First-principles data

Compound  Space group  System  Functional  Remark  Result  lab value
MgLa3N  Pm-3m  -  PBEsol+SOC  -  density of states within about 0.2 eV of the Fermi level 0.884 states/eV per atom  -
Al2Ga2P2NSb  Pmm2  -  HSE06 hybrid DFT  -  calculated band gap 0.0 eV  -
Ru3InSiGe  I4/mmm  -  BEEF-vdW  -  density of states within about 0.4 eV of the Fermi level 0.529 states/eV per atom  -
L12 AgCu3  -  -  DFT-LDA  doubtful  density of states within about 0.2 eV of the Fermi level 0.322 states/eV per atom; mean Fermi velocity 8.868 10⁵ m/s  -
Cu3AsTe4  I-42m  -  PET-OMat-S (machine-learned potential)  -  shear modulus (Hill average) 15.40 GPa; Young's modulus (Hill average) 42.10 GPa; elastic constant C11 68.11 GPa; elastic constant C12 46.35 GPa; elastic constant C13 45.24 GPa; elastic constant C33 63.43 GPa  -
TaW3Ni2  Fmm2  -  DFT-LDA  -  density of states within about 0.2 eV of the Fermi level 0.869 states/eV per atom  -
LiTiRhPb  F-43m  +0.5% strain applied along the [001] axis  HSE06 hybrid DFT  -  calculated smallest direct gap 1.966 eV  -
Rb2KNa3F6  C2  -  DFT-LDA  -  volume 16 Å³/atom  -
ordered LaY2Sn0.5Si0.5C  I4/mmm  -  HSE06 hybrid DFT  -  density of states within about 0.4 eV of the Fermi level 0.399 states/eV per atom; shear modulus (Hill average) 58.68 GPa; Young's modulus (Hill average) 141.4 GPa; highest zone-centre vibration of the computed cell 476.6 cm⁻¹; Poisson's ratio (Hill average) 0.205; longitudinal speed of sound in a polycrystal 5.378 km/s  -
RbBrF6  R-3m  on the lattice of KBrF6  DFT-LDA  -  calculated smallest direct gap 3.575 eV  -
Y2PdAg  Fm-3m  -  HSEsol  -  volume 22 Å³/atom  -
MgCu2SiS4  Pmn21  (010) biaxial strain, ε = -2.4%  DFT (PBEsol)  -  volume 18 Å³/atom  unstrained MgCu2SiS4 (Pmn21): volume = 18.83 Å³/atom (293 K, diffraction)
BaZn2N2  P-3m1  -  PET-OMAD-S (machine-learned potential)  -  lowest optical phonon at the zone centre (negative if imaginary) 93.78 cm⁻¹  -
KSmSe2  R-3m  -  TASK  -  magnetic moment 1.2 μB/atom  -
ordered Mg0.75Zn0.25O  Pmmm  (001) biaxial strain, ε = -1.2%  r2SCAN meta-GGA  -  lattice constant a 2.949 Å; lattice constant b 4.163 Å; lattice constant c 6.003 Å; density 4.559 g/cm³; mean distance to the nearest neighbour 2.079 Å; shortest distance from Mg to its first shell of neighbours 2.075 Å  -
KSrNb2O6  P4/mmm  -  SevenNet-0 (machine-learned potential)  -  formation energy -2.7 eV/atom  -